Computed values

compound, symmetry, case, theory, remark, result, experimental value
Sr₂Ca(BO₃)₂, "C2/m, No. 12", -, "an optimally tuned hybrid (PBE-based, with a spin-orbit correction)", -, min. direct gap minus Eg (optimally tuned hybrid DFT) 0.00 eV, -
ReO(PO4), P4/n, -, DFT-r2SCAN, -, mass density 6.00 g/cm³; signed distance to the hull of all other phases (positive above) 148 meV atom⁻¹; E_coh per atom 5.45 eV per atom, -
NaMoO₂(PO₄), "Fddd, No. 70", -, DFT-r2SCAN, -, mass density 3.12 g/cm³; signed distance to the hull of all other phases (positive above) 29 meV atom⁻¹; E_coh per atom 5.27 eV per atom, -
BaCO₃, "Pmmn, No. 59", -, DFT-r2SCAN, -, atomic volume 13.3 Å³/atom, "BaCO3 (Pnma): volume 15.23 Å³/atom (298 K, diffraction)"
"aluminum-doped 4H-SiC with a doping concentration of 10^20 cm⁻³, grown at 2175 °C, an anion share of 0.5 and a hydrogen pressure of 10^−1 bar", -, -, VASP (PBEsol with hybrid band edges), "hydrogen from H2 or its compound with the anion, whichever gives it the lower chemical potential", log10 of the hole concentration in cm⁻³ 17.38; log10 of the solubility limit in cm⁻³ 20.24; chemical-potential supersaturation -0.191 eV, -
"GaAs–AlAs alloy (35% AlAs) doped with Zn to 10^16.4 cm⁻³, grown at 675 °C, anion share 0.38 and a hydrogen partial pressure of 10^−1 bar, with a post-growth anneal at 400 °C", -, -, our DFT code (r2SCAN), "in holes, at the solubility limit", log10 doping limit (cm⁻³) 19.90, -
ZrHg₃, "Pm3̄m, No. 221", -, DFT-PBE, -, magnetic moment per atom 0.00 μ_B/atom, -
Y₅Ni₂Sn, "I4/mcm, No. 140", -, DFT-r2SCAN, -, mass density 5.73 g/cm³; signed distance to the hull of all other phases (positive above) 34 meV atom⁻¹; E_coh per atom 4.60 eV per atom; electronic density of states at the Fermi level N(EF) 0.97 per eV per atom, -
Li₂OsO₅, "C2, No. 5", -, r2SCAN+rVV10, -, atomic volume 11.4 Å³/atom, -
Mg₂HfCo₄Si₄, "I4/mmm, No. 139", -, DFT-PBEsol, -, magnetic moment per atom 0.00 μ_B/atom, -
Ac₂ThNi₄, "P6/mmm, No. 191", -, DFT-r2SCAN, -, formation energy from the elements -0.27 eV per atom, -
surface with H–Si(O)–O–Si–CN dimers at an applied strain of +0.5%, -, -, r2SCAN ΔSCF with a full core hole, -, nitrogen 1s binding-energy shift ΔEB -0.95 eV; shift in 2p binding energy of the Si atom on the left 1.49 eV, -
Rb2NbVO6, Pmc21, -, DFT-r2SCAN, -, atomic volume 17.9 Å³/atom, -
Y2O2(CN2), P-3m1, -, DFT-r2SCAN, -, magnetic moment per atom 0.00 μ_B/atom, -
Ca electrode on InP(110) with a spacer of MgS 3 planes thick, -, -, our DFT code (LDA), -, electron Schottky barrier 0.138 eV; work of separation per unit area 1.31 J/m², -
CaRuSi₃, "I4mm, No. 107", no spin, DFT-r2SCAN, -, atomic volume 17.1 Å³/atom, -